Simulation summary

With revPBE0, we obtain for MgTe (space group F-43m) (-4.5% uniaxial strain along [111]) a theoretical VBM–CBM gap of 3.83 eV. As measured, unstrained MgTe (F-43m) has a band gap of 3.6 eV.

With DFT (PBEsol), we obtain for TiMo2TaTe8 (space group #187) a theoretical VBM–CBM gap of 0.00 eV.

Calculations on alpha-Ti3C2Si (at 3 GPa) with r2SCAN+rVV10 yield a theoretical VBM–CBM gap of 0.00 eV. Measurements on Ti3C2Si (P63/mmc) at ambient pressure find a band gap of 0 eV (a metal, no gap).

With DD-RSH-CAM, we obtain for C14H18Au2Cl4N2 (space group #12) a theoretical VBM–CBM gap of 3.94 eV.

With DFT-LDA, we obtain for Hg2CaGe (space group #225) a theoretical VBM–CBM gap of 0.00 eV.

With HSE06 hybrid DFT, we obtain for FeCo3Si2 (space group #12) (at 5 GPa) a theoretical VBM–CBM gap of 0.00 eV.

Calculations on Mg3MnN2O (space group #123) with HSE06 hybrid DFT yield a theoretical VBM–CBM gap of 0.00 eV.

Calculations on CoNiAgAl3 (space group #139) with HSE06 hybrid DFT yield a theoretical VBM–CBM gap of 0.00 eV.

With HSE06 hybrid DFT, we obtain for rhombohedral In2O3 (+1.5% shear strain between [0001] and [1-100]) a theoretical VBM–CBM gap of 2.74 eV. In the lab, unstrained In2O3 (corundum type, R-3c) shows a band gap of 3.0 eV (approximate).

Calculations on Ca2BaI6 (space group #162) (at 1 GPa) with DSH yield a theoretical VBM–CBM gap of 5.40 eV.

With TASK, we obtain for ZnTe (space group #181) a theoretical VBM–CBM gap of 1.53 eV. Experimentally, ZnTe (F-43m) has a band gap of 2.26 eV (bulk).

With r2SCAN meta-GGA, we obtain for MnHg3S2Te2 (space group R-3m) a theoretical VBM–CBM gap of 0.00 eV.